We ran r²SCAN on PdCrS2 (R-3m) and found that its theoretical VBM–CBM gap is 0.0 eV.
When Cs3SeS2 (#157) is calculated with HSE06, the theoretical VBM–CBM gap is 2.3 eV.
We ran r²SCAN on BaLuTa2N5 (#123) and found that its theoretical VBM–CBM gap is 0.0 eV.
When ordered CsBa0.5Sr0.5I3 (#14) is calculated with HSE06, the theoretical VBM–CBM gap is 4.7 eV.
We ran r²SCAN on La2CrVO6 (#14) and found that its theoretical VBM–CBM gap is 0.7 eV.
We ran HSE06 on LuOF (lutetium oxide fluoride) (#166) and found that its theoretical VBM–CBM gap is 6.3 eV.
We ran PBE on CsKPd (#62) and found that its theoretical VBM–CBM gap is 0.8 eV.
Experiment gives Sr2YTaO6 (P21/c) a band gap of 4.7 eV (powder, diffuse reflectance). We ran r2SCANh on Sr2YTaO6 (I4/m) and found that its theoretical VBM–CBM gap is 5.3 eV.